[DFT-PBEsol] ordered AlAs0.6Sb0.4 (space group Cm, #8): mean separation ⟨d⟩ between aluminum and its 4 closest neighbors = 2.543 Å
[DFT-PBEsol] PrAu2Al2 (space group P4/nmm, #129) (remark: doubtful): mean density of states in a window of roughly ±0.2 eV centred on E_F = 2.349 states/eV per atom
[DFT-PBEsol] Cs2PbCdBr3Cl3 (space group Pmmm, #47): V/N = 34 Å3/atom
[DFT-PBEsol] SnSi4C3Ge2 (space group P3m1): computed electronic band gap = 0.0 eV
[DFT-PBE] Pt10AuAlAsP (space group Pmm2, #25): mass density = 16.91 g/cm³, average distance from each atom to its closest neighbor = 2.543 Å, lattice parameter a = 3.949 Å, unit cell dimension b = 7.164 Å, c lattice constant = 7.917 Å, mean separation ⟨d⟩ between phosphorus and its 8 closest neighbors = 2.451 Å
[PET-OMat-S (machine-learned potential)] CaMgGe2Si2 (space group R3m, #160): K_0 = 55 GPa
[DFT-r2SCAN] ordered Sn0.5Ge0.5O2(100) surface (space group Pmn2_1, #31), slab thickness = 9.3 Å: computed minimum direct energy gap = 0.781 eV
[DFT-PBEsol] rocksalt scandium(III) nitride (space group Fm-3m, #225), neutral vacancy on the Sc sublattice, 32-atom supercell: highest spin magnetic moment among all atomic sites = 0.087 μB
[DFT-PBE] K4BePAs(11-20) surface (space group R3m, #160), slab thickness = 8.5 Å: average distance from each atom to its closest neighbor = 2.699 Å, height difference between the highest and lowest nuclei in the film = 5.811 Å, separation of the closest pair of atoms = 1.993 Å
[rev-vdW-DF2] Mg2ZnPd(110) surface (space group Fm-3m, #225), slab thickness = 4.6 Å (remark: doubtful: it includes the strain energy of another functional's geometry): γ_surf = 1.0 J/m^2
[PW91] ZrTiC (space group R3m), (11-20) surface, 6.4 Å film (remark: doubtful: it includes the strain energy of another functional's geometry): γ_surf = 2.6 J/m^2
[DFT-PBEsol] SnSi2CGe2 (space group P3m1), (11-20) surface, 7.6 Å film: E_vac − E_CBM = 4.6 eV
[DFT-PBEsol] Al4SnO8 (space group C2/m, #12), Pb substituting for Al (6-fold site), doped with 12.5% lead: computed largest E_g near the Fermi energy = 1.565 eV, computed HOMO-LUMO energy gap ΔE_HL = 0.000 eV
[PBE0@PBE] rhombohedral BiI3 (space group R-3), sheet, 3 layers: E_vac − E_CBM = 3.4 eV
[DFT-PBE] ordered In0.5Al0.5N (space group P3m1, #156): lattice parameter a = 3.344 Å, c lattice constant = 21.92 Å
[SevenNet-0 (machine-learned potential)] ceria (CeO2) (space group Fm-3m), Nd substituting for Ce, 1 in 8: energy of substitution = 2.0 eV
[HSE06@PBE] ε-GaTe (space group P-6m2), sheet, 2 layers: computed minimum direct energy gap = 1.818 eV [observed: GaTe (P63/mmc): smallest direct gap 1.45 eV (film, optical transmission)]
[DFT-PBEsol] CoZnO2 (space group P-4m2, #115), neutral interstitial O, vs. pure elements, 32 atoms/cell: energy of formation = -0.7 eV
[DFT-r2SCAN] RuIr (space group P-3m1, #164): formation energy from the elements = 0.0 eV atom⁻¹
[DFT-PBE] rubidium manganese tribromide (RbMnBr3) (space group P6_3/mmc, #194), (10-10) facet, slab thickness = 6.6 Å: ionisation energy = 4.7 eV
[PET-MAD-S 1.6 (machine-learned potential)] lanthanum hexaboride (LaB6) (space group Pm-3m, #221), Sr substituting for La, substitution level 1/4: energy of substitution = 0.2 eV
[PW91] In3As2Sb(100) surface (space group I-4m2, #119), slab thickness = 6.6 Å (remark: doubtful: it includes the strain energy of another functional's geometry): γ_surf = 0.4 J/m^2
[DFT-PBE] MgCdZn2O4 (space group P3m1, #156): lattice parameter a = 3.359 Å, c lattice constant = 21.98 Å
[PET-MAD-S 1.6 (machine-learned potential)] Ta2NbC3 (space group Immm, #71): formation energy from the elements = -0.7 eV atom⁻¹
[DFT-PBE] VTaC2 (space group P4/mmm): V/N = 10 Å3/atom
[vdW-DF2] Li8PNH2 (space group I-4): K_0 = 36 GPa
[DFT-PBE] ordered NiGe0.5Si0.5 (space group Pmn2_1, #31): lattice parameter a = 3.401 Å, unit cell dimension b = 5.323 Å, c lattice constant = 5.733 Å, mass density = 6.978 g/cm³, average distance from each atom to its closest neighbor = 2.321 Å, separation of the closest pair of atoms = 2.280 Å
[PBE+D3(BJ)] HfSSe (space group P3m1, #156), neutral interstitial H, vs. pure elements, 27 atoms/cell: energy of formation = 0.8 eV
[PET-OMat-S (machine-learned potential)] Hf3Si3N8 (space group R3, #146): V/N = 12 Å3/atom
[WC] MgZnO2 (space group P3m1), N substituting for O (next to 1 Mg and 3 Zn), under +2.4% of biaxial strain in the (0001) plane, 16.7% N: net magnetic moment of the simulation cell (spin only) = 1 μB, highest spin magnetic moment among all atomic sites = 0.623 μB
[DFT-PBE] 2-MnP4 (space group P-1), (010) surface, 21.4 Å film (remark: doubtful): workfunction = 5.0 eV
[DFT-r2SCAN] TiTaAg3Al3 (space group Pmm2, #25), neutral Al-on-Ti antisite, 32-atom supercell: mean density of states in a window of roughly ±0.4 eV centred on E_F = 0.587 states/eV per atom